r2SCAN run on Ag2CoNiF7 [C2/m] finished: maximum site-projected spin moment = 3.070 Bohr magnetons
PBE+U run on Li2ZnV2O7 [#113] finished: maximum site-projected spin moment = 0.000 Bohr magnetons
r2SCAN run on cubic CaVO3 [Pm-3m], at 12 GPa (remark: doubtful) finished: maximum site-projected spin moment = 0.725 Bohr magnetons
PBE+U run on CdMnV2O6 [#7] finished: maximum site-projected spin moment = 4.610 Bohr magnetons
r2SCAN run on CrN [#139], at a pressure of 10 GPa finished: maximum site-projected spin moment = 2.268 Bohr magnetons [observed: CrN (orthorhombic, Pnma) at ambient pressure: ordered moment = 2.4 μB (for Cr)]
r2SCAN run on Na3Mn2VO8 [#164] finished: maximum site-projected spin moment = 2.600 Bohr magnetons
PBE+U run on FeOsO4 [C2/m] finished: maximum site-projected spin moment = 4.210 Bohr magnetons
PBE+U run on Ba3CaMn4O12 [#155] finished: maximum site-projected spin moment = 3.480 Bohr magnetons
PBE run on Ca2Mn5Co12 [R-3m] finished: maximum site-projected spin moment = 1.320 Bohr magnetons
LDA run on MnZnTe2 [#8] finished: maximum site-projected spin moment = 4.575 Bohr magnetons
PBE run on Mn4O3S3 [#155], +3% biaxial strain parallel to (0001) finished: maximum site-projected spin moment = 4.025 Bohr magnetons, mean biaxial stress (tension positive) = 4.234 GPa
PBE run on LaV6Sn5 [#166] finished: maximum site-projected spin moment = 0.000 Bohr magnetons
r2SCAN run on Bi6Fe2Ti3O18 [Cm] finished: maximum site-projected spin moment = 4.130 Bohr magnetons
r2SCAN run on K2MnP2O7 [#113] finished: maximum site-projected spin moment = 4.530 Bohr magnetons
optB88-vdW run on NbZrTi2O8 [#115] finished: maximum site-projected spin moment = 0.295 Bohr magnetons
HSEsol run on CuPbF6 [#2], [001], [100] shear strain component = +2.25% finished: maximum site-projected spin moment = 0.847 Bohr magnetons
PBE run on MnS [#194], uniaxial strain ε = -1.2% along [0001] finished: maximum site-projected spin moment = 3.918 Bohr magnetons, elastic strain energy = 1.091 meV per atom, uniaxial stress (tension positive) = -1.635 GPa [observed: unstrained MnS (α, Fm-3m): ordered moment = 5 μB (for Mn, 4.2 K)]
PBE run on HfMoN2F2 [#115], in the HfZrN2F2 lattice finished: maximum site-projected spin moment = 1.491 Bohr magnetons
PBE run on Mo4GaTe8 [#216], +2% biaxial strain parallel to (001) finished: maximum site-projected spin moment = 0.194 Bohr magnetons, elastic strain energy = 6.313 meV per atom, mean biaxial stress (tension positive) = 2.003 GPa
PBE+U run on Na3CoNi4O8 [#12] finished: maximum site-projected spin moment = 1.750 Bohr magnetons
r2SCAN run on LiV2O5 [#62] (remark: doubtful: two programs disagree under PBEsol) finished: maximum site-projected spin moment = 0.935 Bohr magnetons
PBE+U run on Sr3NbV2O9 [P1] finished: maximum site-projected spin moment = 1.730 Bohr magnetons
PBE+U run on CdCoF4 [#65] finished: maximum site-projected spin moment = 2.717 Bohr magnetons
TASK run on shandite Co3Sn2S2 finished: maximum site-projected spin moment = 1.261 Bohr magnetons [observed: ordered moment = 0.28 μB (rhombohedral shandite, single crystal, for Co, 8 K, elastic neutron scattering)]